## orthorhombic Cd<sub>2</sub>Cl<sub>2</sub>Mg<sub>6</sub>S<sub>7</sub> (Immm)
HSE06 results
calculated band gap E<sub>g</sub>: 3.15 eV

## hexagonal BaSn<sub>3</sub> (P6<sub>3</sub>/mmc)
r2SCAN+rVV10 results
calculated band gap E<sub>g</sub>: 0.00 eV
experimental value: band gap 0 eV (metallic, no gap)

## rhombohedral Ba<sub>5</sub>O<sub>15</sub>Ru<sub>4</sub> (R-3m)
r²SCAN results
calculated band gap E<sub>g</sub>: 0.87 eV

## Ti4N5H (I4)
r²SCAN results
calculated band gap E<sub>g</sub>: 0.00 eV

## orthorhombic Ag<sub>2</sub>Hf<sub>4</sub>NiTe (Cmcm)
r²SCAN results
calculated band gap E<sub>g</sub>: 0.00 eV

## monoclinic HfNa<sub>2</sub>NbO<sub>12</sub>PSi<sub>2</sub> (Cc)
HSE06 results
calculated band gap E<sub>g</sub>: 4.58 eV

## Zn2(NH2)F3 (P21/m)
HSE06 results
calculated band gap E<sub>g</sub>: 4.82 eV

## hexagonal ordered Cs<sub>0.5</sub>Rb<sub>0.5</sub>Se (P-62m)
r2SCAN+rVV10 results
calculated band gap E<sub>g</sub>: 1.32 eV

## gamma-BiB3O6 (P21/c)
HSE06 results
calculated band gap E<sub>g</sub>: 4.84 eV
experimental value: BiB3O6 (C2): band gap 4.55 eV (single crystal)

## orthorhombic GeLa<sub>3</sub>Te<sub>2</sub> (Fddd)
HSE06 results
calculated band gap E<sub>g</sub>: 0.00 eV

## trigonal NiSeTe (P3m1)
r2SCAN+rVV10 results
calculated band gap E<sub>g</sub>: 0.00 eV

## orthorhombic ordered Ta<sub>0.25</sub>Nb<sub>1.75</sub>O<sub>5</sub> (Immm)
HSE06 results
calculated band gap E<sub>g</sub>: 2.74 eV

## rhombohedral AgAl<sub>4</sub>Cu<sub>3</sub>O<sub>8</sub> (R-3m)
HSE06 results
calculated band gap E<sub>g</sub>: 3.26 eV

## monoclinic Mg<sub>2</sub>Se<sub>4</sub>Sn (P2/m)
HSE06 results
calculated band gap E<sub>g</sub>: 0.97 eV

## BeB2C2 (P-421m)
r²SCAN results
calculated band gap E<sub>g</sub>: 1.38 eV

## monoclinic Al<sub>3</sub>CaO<sub>7</sub>Sc (P2<sub>1</sub>/c)
HSE06 results
calculated band gap E<sub>g</sub>: 5.84 eV